Compound & Space group & Case & Theory & Remark & Result & observed \\
\hline
Mo4Se3Te5 & Pm & - & r²SCAN & doubtful: it includes the strain energy of another functional's geometry & formation energy -0.4 eV atom⁻¹ & - \\
Mo10CuRhAl4 & I-42m & - & optPBE-vdW & - & density of states within about 0.4 eV of the Fermi energy 0.632 states/eV per atom & - \\
monoclinic SnNb₂O₆ & C2/c & - & optPBE-vdW & - & calculated energy gap 1.9 eV & optical gap = 2.33 eV (roughly, with about 2.45 eV in most powders from a flux, at an unstated temperature, by diffuse reflectance) \\
scrutinyite (PbO₂) & - & point defect C_Pb, 1 in 8 & HSE06 & doubtful & calculated max. energy gap near EF 0.646 eV & undoped PbO2 (β, P42/mnm): optical gap = 1.7 eV \\
rhombohedral CaY₂Al₉ & R3̄m & - & r²SCAN & - & density of states within about 0.4 eV of the Fermi energy 0.424 states/eV per atom & - \\
ThAu₂In & - & (110) slab, about 12 Å thick & PBEsol & - & a-axis lattice constant 5.001 Å; lattice constant b 7.073 Å; mean nearest-neighbour distance 3.007 Å; geometric thickness (center to center of the outermost atoms) 10.27 Å & - \\
orthorhombic Pd₄Cu₅ & Immm & neutral point defect Cu_Pd, 27-atom cell, Cu-rich & rev-vdW-DF2 & doubtful: it includes the strain energy of another functional's geometry & defect formation enthalpy ΔHf -0.3 eV & - \\
tetragonal ordered In₀.₂Al₀.₈P₀.₄As₀.₆ & I4̄m2 & neutral point defect P_Al (site 2 of 2), 30-atom cell & HSE06 & - & calculated max. energy gap near EF 0.711 eV; calculated occupied-unoccupied gap 0.452 eV & - \\
orthorhombic Pd₂Pt₆In & Imm2 & - & r²SCAN & - & calculated energy gap 0.0 eV & - \\
tetragonal ZrMoAl₆ & P4/mmm & neutral point defect Va_Mo, 32-atom cell, from the pure elements & HSE06 & doubtful: it includes the strain energy of another functional's geometry & defect formation enthalpy ΔHf 1.6 eV & - \\
orthorhombic Sc₆Ir₅Pt & Cmmm & neutral point defect Sc_Ir (site 3 of 3), 36-atom cell & PBEsol & - & density of states within about 0.4 eV of the Fermi energy 0.514 states/eV per atom & - \\
tetragonal Ag₂Al & P4/nmm & (100) facet, 8.6 Å film & WC & - & density of states within about 0.2 eV of the Fermi energy 0.340 states/eV per atom & - \\
tetragonal Pt₉CuSn₂ & P4/mmm & point defect Zn_Pt (site 4 of 4), 1 in 18 & HSEsol & - & density of states within about 0.4 eV of the Fermi energy 0.420 states/eV per atom & - \\
TaIrCo6 & P4/mmm & In substituting for Ir, 1 in 4 & r²SCAN & - & a-axis lattice constant 3.619 Å; unit-cell edge length c 7.363 Å; avg. dopant–NN distance (12 neighbors) 2.618 Å; relative variation of the volume per atom 0.766 % & - \\
rhombohedral Mg₆Ga₅N & R3̄c & neutral point defect Ga_Mg, 24-atom cell & GAM & - & density of states within about 0.4 eV of the Fermi energy 0.310 states/eV per atom & - \\
orthorhombic Ca₂AgN & Cmcm & - & PBEsol & - & volume 20 Å3/atom & - \\